First-principles data

## monoclinic Al$_{3}$As$_{5}$In$_{4}$P$_{2}$ (Cm), tin replacing arsenic (site 1 of 5), site fraction 1/15
HSE06 results
calculated largest energy gap near the Fermi level: 1.009 eV
calculated E$_{gap}$ (HOMO-LUMO): 0.000 eV

## Li2ThAs2 (P-3m1), Te substituting for As, 1 in 18
rVV10 results
calculated largest energy gap near the Fermi level: 1.036 eV
calculated E$_{gap}$ (HOMO-LUMO): 0.000 eV

## trigonal GaIn$_{5}$S$_{2}$Se$_{4}$ (P3m1)
GAM results
calculated largest energy gap near the Fermi level: 0.708 eV
calculated E$_{gap}$ (HOMO-LUMO): 0.708 eV

## orthorhombic Br$_{4}$CsCu$_{2}$Li (I222), neutral cesium interstitial, 32-atom simulation cell
BLYP results
calculated largest energy gap near the Fermi level: 2.232 eV
calculated E$_{gap}$ (HOMO-LUMO): 0.000 eV

## tetragonal Ba$_{3}$In$_{2}$O$_{6}$ (I4/mmm), thallium replacing indium, site fraction 1/6
r²SCAN results
calculated largest energy gap near the Fermi level: 0.820 eV
calculated E$_{gap}$ (HOMO-LUMO): 0.820 eV
lab value: undoped Ba3In2O6 (tetragonal, I4/mmm): band gap 2.8 eV (powder)

## monoclinic Ag$_{2}$HgSSe$_{3}$Sn (Cm), cadmium replacing mercury, site fraction 1/4
HSE06 results
calculated largest energy gap near the Fermi level: 0.589 eV
calculated E$_{gap}$ (HOMO-LUMO): 0.589 eV

## monoclinic BeMgSe$_{2}$ (Cm), neutral vacancy on the selenium sublattice (next to 2 Be), 48-atom simulation cell
r²SCAN+D4 results
calculated largest energy gap near the Fermi level: 2.190 eV
calculated E$_{gap}$ (HOMO-LUMO): 2.190 eV

## trigonal ordered ZnSe$_{0.5}$Te$_{0.5}$ (P3m1), neutral vacancy on the zinc sublattice (site 6 of 8), 48-atom simulation cell
PBEsol results
calculated largest energy gap near the Fermi level: 0.342 eV
calculated E$_{gap}$ (HOMO-LUMO): 0.000 eV
lab value: undoped ZnSe0.5Te0.5 (alloy, F-43m): band gap 2.12 eV

## BaAgAuS2 (C2/m)
optB88-vdW results
calculated largest energy gap near the Fermi level: 0.809 eV
calculated E$_{gap}$ (HOMO-LUMO): 0.809 eV

## Ba2ScAuO6 (Fm-3m)
optB88-vdW results
calculated largest energy gap near the Fermi level: 1.211 eV
calculated E$_{gap}$ (HOMO-LUMO): 1.211 eV

## chromium(III) oxychloride, nitrogen replacing oxygen in a sheet, 12.5% N-doped
HSE06 results
calculated largest energy gap near the Fermi level: 1.765 eV
calculated E$_{gap}$ (HOMO-LUMO): 1.506 eV
total magnetization of the cell: 23 Bohr magnetons
maximum spin magnetic moment on a single atom: 2.910 Bohr magnetons

## wurtzite silicon carbide
HSE06 results
calculated largest energy gap near the Fermi level: 3.181 eV
calculated E$_{gap}$ (HOMO-LUMO): 3.181 eV
lab value: band gap 3.2 eV (2H)

## rhombohedral ordered GaP$_{0.625}$Sb$_{0.375}$ (R3)
HSE06 results
calculated largest energy gap near the Fermi level: 0.245 eV
calculated E$_{gap}$ (HOMO-LUMO): 0.245 eV

## vacancy-ordered double perovskite cesium tellurium bromide, selenium replacing bromine, site fraction 1/24
PBEsol+D3 results
calculated largest energy gap near the Fermi level: 1.350 eV
calculated E$_{gap}$ (HOMO-LUMO): 0.000 eV
lab value: undoped Cs2TeBr6 (Fm-3m): optical gap 2.2 eV (optical)

## orthorhombic CdMgO$_{4}$Zn$_{2}$ (Pmm2), mercury replacing zinc, site fraction 1/8
PBEsol results
calculated largest energy gap near the Fermi level: 0.469 eV
calculated E$_{gap}$ (HOMO-LUMO): 0.469 eV

## cubic ordered Mg$_{0.25}$Zn$_{0.75}$S (P$\bar{4}$3m)
optB88-vdW results
calculated largest energy gap near the Fermi level: 2.321 eV
calculated E$_{gap}$ (HOMO-LUMO): 2.321 eV
lab value: Mg0.25Zn0.75S (alloy, P63mc): band gap 3.95 eV (film, 300 K, optical transmission)

## cubic CaLa$_{2}$O$_{4}$ (Fd$\bar{3}$m)
DD-PBE0 results
calculated largest energy gap near the Fermi level: 6.273 eV
calculated E$_{gap}$ (HOMO-LUMO): 6.273 eV

## Cd3HgSe3Te (P3m1)
HSE06 results
calculated largest energy gap near the Fermi level: 0.480 eV
calculated E$_{gap}$ (HOMO-LUMO): 0.480 eV

## monoclinic ordered Sn$_{0.25}$Ge$_{0.75}$Se$_{2}$ (C2)
HSE06 results
calculated largest energy gap near the Fermi level: 2.539 eV
calculated E$_{gap}$ (HOMO-LUMO): 2.539 eV

## monoclinic KS$_{5}$Ta (P2$_{1}$/c), neutral vacancy on the sulfur sublattice (site 5 of 10), 56-atom simulation cell
RS-DDH results
calculated largest energy gap near the Fermi level: 2.253 eV
calculated E$_{gap}$ (HOMO-LUMO): 2.253 eV

## orthorhombic ordered WS$_{0.5}$Se$_{1.5}$ (Imm2), neutral lithium interstitial defect, 24-atom simulation cell
vdW-DF results
remark: doubtful: the cells may differ in a second way, such as a distortion that only some of them made, so their differences needn't come from the stated change
calculated largest energy gap near the Fermi level: 0.873 eV

## Ga$_{5}$InSe$_{3}$Te$_{3}$, neutral tellurium antisite on the gallium site (site 5 of 5) in a sheet, 36-atom simulation cell
HSE06 results
calculated largest energy gap near the Fermi level: 1.235 eV
calculated E$_{gap}$ (HOMO-LUMO): 0.000 eV

## Cd5ZnS2Te4 (P1), neutral O interstitial, 24-atom cell
DD-RSH-CAM results
calculated largest energy gap near the Fermi level: 1.772 eV
calculated E$_{gap}$ (HOMO-LUMO): 1.772 eV

## monoclinic Cu$_{2}$InO$_{4}$Sc (C2/m), nickel replacing copper (site 2 of 3), site fraction 1/8
r²SCAN results
calculated largest energy gap near the Fermi level: 0.906 eV
calculated E$_{gap}$ (HOMO-LUMO): 0.906 eV